DFT results

formula & space group & system & method & result & lab value \\
\hline
YRbS$_2$ & R$\bar{3}$m, #166 & - & PBEsol & elastic constant C$_{33}$ 83.37 GPa; elastic constant C$_{44}$ 28.24 GPa; polycrystalline Poisson's ratio ν (Hill average) 0.243; polycrystalline longitudinal sound velocity 4.760 km s⁻¹; shear sound speed (polycrystalline) 2.774 km s⁻¹; elastic Debye temperature θ$_D$ 307.6 K & - \\
Sn$_2$GeSi & P$\bar{4}$m2, #115 & - & LDA & elastic constant C$_{33}$ 101.1 GPa; elastic constant C$_{44}$ 50.74 GPa; polycrystalline Poisson's ratio ν (Hill average) 0.226; hardness (Vickers, empirical estimate) 6.211 GPa; polycrystalline longitudinal sound velocity 4.684 km s⁻¹; shear sound speed (polycrystalline) 2.788 km s⁻¹ & - \\
ZnMgO$_2$ & P3m1, #156 & -0.75% biaxial strain parallel to (0001) & PBEsol & elastic constant C$_{33}$ 187.5 GPa; elastic constant C$_{44}$ 40.25 GPa; strain-induced change in total energy 1.035 meV per atom; avg. in-plane stress (+ = tension) -1.491 GPa; polycrystalline Poisson's ratio ν (Hill average) 0.360; polycrystalline longitudinal sound velocity 6.702 km s⁻¹ & - \\
NbTaC & P$\bar{3}$m1, #164 & 2/2 superlattice & PBEsol & elastic constant C$_{33}$ 478.8 GPa; elastic constant C$_{44}$ 89.22 GPa; polarization-averaged intraband plasma energy 3.045 eV; bare in-plane plasma frequency ω$_p$,ab 3.011 eV; intraband plasma energy for polarisation parallel to the c axis 3.112 eV; directionally averaged resistivity–mean free path product 27.16 10⁻¹⁶ Ω m² & - \\
scheelite-type MoPbO$_4$ & - & - & PBEsol & elastic constant C$_{33}$ 96.32 GPa; elastic constant C$_{44}$ 25.97 GPa; polycrystalline Poisson's ratio ν (Hill average) 0.341; polycrystalline longitudinal sound velocity 3.994 km s⁻¹; shear sound speed (polycrystalline) 1.962 km s⁻¹; elastic Debye temperature θ$_D$ 267.9 K & C33 = 92 GPa (wulfenite, 298 K), C44 = 26.7 GPa (experiment of Coquin 1971), Poisson's ratio = 0.35, longitudinal speed of sound = 3630 m/s, or 3.63 km/s, transverse speed of sound = 1.899 km/s (298 K, Hill average from single-crystal elastic constants, ultrasonic pulse), Debye temperature = 190 K (scheelite, from elastic constants) \\
α-MgH2 & P42/mnm & - & PBEsol & elastic constant C$_{33}$ 133.7 GPa; elastic constant C$_{44}$ 36.68 GPa; polycrystalline Poisson's ratio ν (Hill average) 0.239; polycrystalline longitudinal sound velocity 8.124 km s⁻¹; shear sound speed (polycrystalline) 4.756 km s⁻¹; elastic Debye temperature θ$_D$ 728.7 K & - \\
Al$_2$GaN$_3$ & P3m1, #156 & -2% biaxial strain parallel to (0001) & PBEsol & elastic constant C$_{33}$ 463.7 GPa; elastic constant C$_{44}$ 92.31 GPa; strain-induced change in total energy 13.90 meV per atom; avg. in-plane stress (+ = tension) -10.21 GPa; polycrystalline Poisson's ratio ν (Hill average) 0.283; polycrystalline longitudinal sound velocity 9.261 km s⁻¹ & - \\
Ru$_4$GeSi$_3$ & R3, #146 & - & PBEsol & elastic constant C$_{33}$ 398.0 GPa; elastic constant C$_{44}$ 95.04 GPa; polycrystalline Poisson's ratio ν (Hill average) 0.297; polycrystalline longitudinal sound velocity 6.384 km s⁻¹; shear sound speed (polycrystalline) 3.430 km s⁻¹; elastic Debye temperature θ$_D$ 482.4 K & - \\
rutile GeO$_2$ & - & - & PBEsol & elastic constant C$_{33}$ 534.1 GPa; elastic constant C$_{44}$ 140.8 GPa; polycrystalline Poisson's ratio ν (Hill average) 0.260; polycrystalline longitudinal sound velocity 8.111 km s⁻¹; shear sound speed (polycrystalline) 4.622 km s⁻¹; elastic Debye temperature θ$_D$ 723.6 K & C33 = 599.4 GPa (rutile structure, 298 K), C44 = 161.5 GPa (single crystal, ultrasonics), Poisson's ratio = 0.256 (rutile, 293 K, Hill average of single-crystal elastic constants, ultrasonic pulse), longitudinal speed of sound = 8.56 km/s (rutile, 293 K, Hill average of single-crystal elastic constants, ultrasonic pulse), transverse speed of sound = 4.902 km/s (rutile, 293 K, Hill average of single-crystal elastic constants, ultrasonic pulse), Debye temperature = 870 K (tetragonal) \\
tetragonal BaO$_2$ & - & - & PBEsol & elastic constant C$_{33}$ 148.3 GPa; elastic constant C$_{44}$ 31.12 GPa; polycrystalline Poisson's ratio ν (Hill average) 0.285; polycrystalline longitudinal sound velocity 4.773 km s⁻¹; shear sound speed (polycrystalline) 2.618 km s⁻¹; elastic Debye temperature θ$_D$ 344.7 K & - \\
scheelite WSrO$_4$ & I4$_1$/a, #88 & - & PBEsol & elastic constant C$_{33}$ 104.2 GPa; elastic constant C$_{44}$ 30.97 GPa; polycrystalline Poisson's ratio ν (Hill average) 0.307; polycrystalline longitudinal sound velocity 4.218 km s⁻¹; shear sound speed (polycrystalline) 2.227 km s⁻¹; elastic Debye temperature θ$_D$ 304.1 K & - \\
AlGaP$_2$ & P$\bar{4}$m2, #115 & - & PBEsol & elastic constant C$_{33}$ 131.3 GPa; elastic constant C$_{44}$ 62.83 GPa; polycrystalline Poisson's ratio ν (Hill average) 0.260; hardness (Vickers, empirical estimate) 7.427 GPa; polycrystalline longitudinal sound velocity 6.831 km s⁻¹; shear sound speed (polycrystalline) 3.892 km s⁻¹ & - \\
alpha-quartz BeF$_2$ & - & - & PBEsol & elastic constant C$_{33}$ 51.69 GPa; elastic constant C$_{44}$ 29.05 GPa; polycrystalline longitudinal sound velocity 4.494 km s⁻¹; shear sound speed (polycrystalline) 3.042 km s⁻¹; elastic Debye temperature θ$_D$ 441.0 K & BeF2 (amorphous): Debye temperature = 390 K (low-temperature limit) \\
YGa$_2$N$_3$ & I$\bar{4}$m2, #119 & - & PBEsol & elastic constant C$_{33}$ 204.5 GPa; elastic constant C$_{44}$ 16.57 GPa; polycrystalline Poisson's ratio ν (Hill average) 0.396; polycrystalline longitudinal sound velocity 5.950 km s⁻¹; shear sound speed (polycrystalline) 2.474 km s⁻¹; elastic Debye temperature θ$_D$ 351.3 K & - \\
wurtzite AgI & - & under an applied pressure of 2 GPa & PBEsol & elastic constant C$_{33}$ 57.35 GPa; elastic constant C$_{44}$ 3.69 GPa; polycrystalline Poisson's ratio ν (Hill average) 0.451; polycrystalline longitudinal sound velocity 2.872 km s⁻¹; shear sound speed (polycrystalline) 0.861 km s⁻¹; elastic Debye temperature θ$_D$ 92.20 K & AgI (B3, F-43m) at ambient pressure: longitudinal speed of sound = 2.28 km/s (polycrystal), transverse speed of sound = 0.86 km/s (polycrystal); AgI (P63mc) at ambient pressure: C44 = 3.73 GPa (295 K); AgI (wurtzite, P63mc) at ambient pressure: C33 = 35.4 GPa (298 K); AgI (β, P63mc) at ambient pressure: Poisson's ratio = 0.4, Debye temperature = 116 K (single crystal) \\
Nb$_2$CN & P4/mmm, #123 & - & LDA & elastic constant C$_{33}$ 742.8 GPa; elastic constant C$_{44}$ 149.5 GPa; polycrystalline Poisson's ratio ν (Hill average) 0.257; polycrystalline longitudinal sound velocity 8.546 km s⁻¹; shear sound speed (polycrystalline) 4.887 km s⁻¹; elastic Debye temperature θ$_D$ 736.3 K & - \\